crystal	space group	case	theory	remark	calculated band-gap energy [eV]	measured
MgCdSi2P4	I-4	-	DFT-r2SCAN	-	1.73	-
Pd5AgSi	P4/mmm	-	DFT-HSE06	-	0.00	-
Ag2PbSe2O8	R-3m, rhombohedral	-	DSH	-	4.87	-
GdMnCo4	F-43m, cubic	-	DFT-PBEsol	not the ground state	0.00	-
NaRhO2	R3m	-	WC	-	1.15	NaRhO2 (R-3m): band gap 1.8 eV (298 K, UV-vis diffuse reflectance)
V3C2Si	P63/mmc, hexagonal	-	vdW-DF2	-	0.00	-
PdGe (palladium monogermanide)	P4/nmm, tetragonal	-	DFT-HSE06	-	0.00	-
Ta5Mo3	Pmm2, orthorhombic	-	DFT-HSE06	-	0.00	-
La3TaO7	C2221, orthorhombic	-	DFT-HSE06	-	5.29	La3TaO7 (orthorhombic weberite, Cmcm): band gap 4.6 eV
HfTe2 (hafnium ditelluride)	I4/mmm, tetragonal	-	DFT-HSE06	-	0.00	-
AgCuN2	C2/m, monoclinic	-	SOGGA	-	0.00	-
γ′-trinickel aluminide	Pm-3m, cubic	(110) biaxial strain, ε = +2.4%	PBEsol+DMFT	-	0.00	unstrained Ni3Al (Cu3Au type, Pm-3m): band gap 0 eV (a metal, no gap)
HfZrSnS6	R3, rhombohedral	under 2 GPa	HSE06+D3(BJ)	-	0.95	-
C49 hafnium disilicide	-	under 8 GPa	DFT-PBEsol	-	0.00	HfSi2 (Cmcm) at ambient pressure: band gap 0 eV (metallic, no gap)
Ti2AuC	R3m, rhombohedral	-	HSE12s	-	0.00	-
HfAuAgZn	Imm2, orthorhombic	-	r2SCAN+D3(BJ)-ATM	-	0.00	-
Ca3AuN	Pm-3m, cubic	[001] axis strained uniaxially by +2.4%	MS-PBEl	-	0.00	-
tialite (aluminum titanate)	-	[001] axis strained uniaxially by -1%	HISS	-	5.53	-
K2TlCl3	Immm, orthorhombic	-	TASK	-	5.93	-
Sc3NiCu2	Cmmm, orthorhombic	(001) biaxial strain, ε = -3%	DFT-PBEsol	-	0.00	-
GaZn5	P-3m1, trigonal	fixed GaAl5 cell	HSE12	-	0.00	-
In2S3 (indium sulfide)	I41md, tetragonal	-	mBJ	-	3.08	In2S3 (beta, tetragonal, I41/amd): band gap 2.0 eV (single crystal, optical absorption)
TaNb3AsBi3	Pmm2, orthorhombic	[010] axis strained uniaxially by +1.2%	optPBE-vdW	-	0.00	-
ZrTiGe	P-62m	-	DFT-HSE06	-	0.00	-
In4NSb2As	Pm, monoclinic	-	DFT-PBEsol	-	0.00	-
RbLiCd3O4	Cm, monoclinic	+1% strain along [010], no Poisson relaxation	mTASK	-	2.23	-
In2Te2BrI	Cm, monoclinic	-	PBEsol+D3(BJ)	-	1.23	-
Ti3Cu4Ga2	P-62m, hexagonal	-	vdW-DF3-opt1	-	0.00	-
Al5Si	P-62m, hexagonal	-	AM05	-	0.00	-
Al2SiS	I-42d, tetragonal	[100] axis strained uniaxially by -1%	MS2	-	1.48	-
LiBaAs	P-6m2, hexagonal	-	DFT (LDA)	-	0.56	-
HfMoS3Te	P3m1, trigonal	-	N12-SX	-	0.00	-